Al₂InB₂As₅ [R3m] | SCAN+rVV10 | calculated bandgap: 0.00 eV
BaPb₄SnS₆ (barium lead tin sulfide) [C2/m] | ωB97X | calculated bandgap: 5.32 eV
Ga2Al2As3P [Fmm2] | HLE16 | calculated bandgap: 1.71 eV
SiO2 [Ibam] | optB86b-vdW | calculated bandgap: 5.76 eV [experimental value: SiO2 (phase not stated): band gap = 9.0 eV (indirect)]
AlCsC₂O₆ [R3̄] | hybrid DFT (HSE06) | calculated bandgap: 6.37 eV
Zn₂Be₃S₃Se₂ [R3m] | DFT (r2SCAN) | calculated bandgap: 2.40 eV
MnBa₂O₂Cl₂ [I4/mmm] | hybrid DFT (HSE06) (remark: not the ground state) | calculated bandgap: 1.46 eV
SnSr₂O₂SeS [Cm], +0.5% biaxial strain in the (100) plane | hybrid DFT (HSE06) | calculated bandgap: 3.05 eV
Cd₆SSe₅ [C2/m] | DFT (LDA) | calculated bandgap: 0.00 eV
NaLi₂BiI₆ (sodium lithium bismuth iodide) [R3] | TASK | calculated bandgap: 3.72 eV
vacancy-ordered double perovskite rubidium hexachlorohafnate | mBEEF | calculated bandgap: 4.71 eV
Ca₂YS₃ (calcium yttrium sulfide) [P3̄m1] | DFT (r2SCAN) | calculated bandgap: 0.00 eV
ordered BaTi₀.₅Zr₀.₅O₃ [Amm2] | DD-PBE0 | calculated bandgap: 4.60 eV [experimental value: BaTi0.5Zr0.5O3 (alloy, Pm-3m): band gap = 3.3 eV (diffuse reflectance)]
ordered Mg₀.₄Cd₀.₆O [I4/mmm], on the lattice of Mg2Zn3O5 | DFT (LDA) | calculated bandgap: 0.43 eV
AlPSe4 [I-4] | DFT (LDA) | calculated bandgap: 0.89 eV
Ag₂RuBr₆ (silver ruthenium bromide) [Fm3̄m] | PBEsol+SOC (remark: not the ground state) | calculated bandgap: 0.00 eV